crystal, symmetry, system, functional, remark, result, observed
Ca3AgMg2, P4/mmm, on the lattice of Ca3AgIn2, PBEsol, -, electrical resistivity at 300 K 12 μΩ-cm, -
RhLi₃O₄, Cmmm, -, SevenNet-l3i5 (machine-learned potential), not the ground state; without LO-TO splitting, highest Γ-point phonon frequency 612 1/cm, -
MgHgS2, Cm, -, PBEsol+D3(BJ), -, conduction-band effective mass 0.16 mₑ, -
InGa2Al2Sb5, R3m, -, PBEsol, -, bulk elastic modulus 50 GPa, -
ZrSeTe, P3m1, -, r2SCAN+D3(BJ), -, cell volume per atom 28 Å³/atom, -
AgVZr, P4/nmm, under 2.5 GPa, PBEsol, -, cell volume per atom 17 Å³/atom, -
SnGe₁₂Si₃, P3m1, +3% biaxial (0001) strain at constant perpendicular cell length, PET-MAD-S 1.6 (machine-learned potential), -, min. optical phonon freq. at Γ (imag. as negative) 30.22 1/cm, -
ZnO, F-43m, -1.2% uniaxial strain along [001], HSE06, -, crystal density 5.673 g/cc; average nearest-neighbor distance 1.978 Å; minimum distance from O to its nearest neighbors 1.978 Å; maximum first-shell bond length around oxygen 1.978 Å; average transverse strain 0.513 %, "unstrained ZnO (zincite, P63mc): density = 5.675 g/cm³ (298 K, theoretical, from X-ray diffraction)"
CaNiSiGe2, I4mm, -, AM05, -, DOS near EF (about ±0.2 eV) 0.322 states/eV per atom, -
GaVO₄ (gallium vanadate), Cmcm, -, r2SCAN, -, cell volume per atom 11 Å³/atom, -
ZnBaOSe, P6₃mc, lattice parameters set to BaZnOS values, HSE06, -, calculated min. direct gap 3.414 eV, -
Pb3ZnSe2Te2, R3m, -, r2SCAN, -, cell volume per atom 30 Å³/atom, -
WV, Fd3̄m, (111) in-plane biaxial strain of +0.75%, r2SCAN, -, calculated bandgap energy 0.0 eV, -
Hf3NbN4, Pmmm, -, MACE-MPA-0 (machine-learned potential), without LO-TO splitting, highest Γ-point phonon frequency 494 1/cm, -
InAl5As3P3, P3m1, -1% biaxial strain in the (0001) plane, PET-OMAD-S (machine-learned potential), -, cell volume per atom 22 Å³/atom, -
Cu₃Rh₂, R3̄m, (0001) in-plane biaxial strain of +1.5%, PBEsol, -, min. optical phonon freq. at Γ (imag. as negative) 74.25 1/cm, -
CrB-type tantalum monoboride, -, +1.5% strain applied along the [001] axis, LDA, -, DOS near EF (about ±0.2 eV) 0.210 states/eV per atom; average Fermi velocity 6.449 10⁵ m/s, -
YAsO2S, P3m1, -, HSE06, -, calculated min. direct gap 3.409 eV, -
Sn₄SiGe₅, Cm, -, LDA, -, calculated bandgap energy 0.0 eV, -
IrNbP, P6̄2m, lattice parameters set to ZrIrP values, PBEsol, doubtful, electrical resistivity at 300 K 178 μΩ-cm, -
Al₃GaN₂P₂, Pm, -, revM06, -, calculated min. direct gap 3.180 eV, -
TlZnAs₃O₆, R3, -, HSE06, -, formation energy per atom -1.2 eV atom⁻¹, -
PbTlYI₆, P312, -, GW (G₀W₀@HSE06), -, calculated min. direct gap 4.726 eV, -
PbTl₂HgBr₄, C2/m, -, optB88-vdW, -, calculated min. direct gap 2.249 eV, -
BiLaNa₂S₄, P2/m, -, r2SCAN, doubtful: two programs disagree under PBEsol, orientationally averaged effective hole mass (harmonic average) 0.585 mₑ, -
CoB₂O₄ (cobalt metaborate), C2/c, -, PBEsol+DMFT, not the ground state, maximum PM-phase persistent d-shell moment 2.887 Bohr magnetons; max. instantaneous d moment 2.906 Bohr magnetons, -
MgCu2SiSe4, Pmn21, -, r2SCAN, -, "min. optical phonon freq. at Γ (imag. as negative) 45.36 1/cm; orientationally averaged electronic relative permittivity εr,∞ 7.041; mean long-wavelength refractive index 2.654", -
BaSe₃ (barium triselenide), Cmcm, -, PET-OMAD-S (machine-learned potential), without LO-TO splitting, highest Γ-point phonon frequency 270 1/cm, -
FeB-type lanthanum monosilicide, -, -, r2SCAN, -, calculated bandgap energy 0.0 eV, "band gap = 0 eV (a metal, no gap)"
Sc3GaAlN5, R3m, -, PBEsol, -, "min. optical phonon freq. at Γ (imag. as negative) 60.36 1/cm; orientationally averaged electronic relative permittivity εr,∞ 6.435; mean long-wavelength refractive index 2.537; birefringence (ne − no) -0.058", -
Mo2TiS5Se, Cm, -, rVV10, -, min. optical phonon freq. at Γ (imag. as negative) 70.29 1/cm, -
AlPdO₂, R3̄m, -, rVV10, without LO-TO splitting, highest Γ-point phonon frequency 725 1/cm, -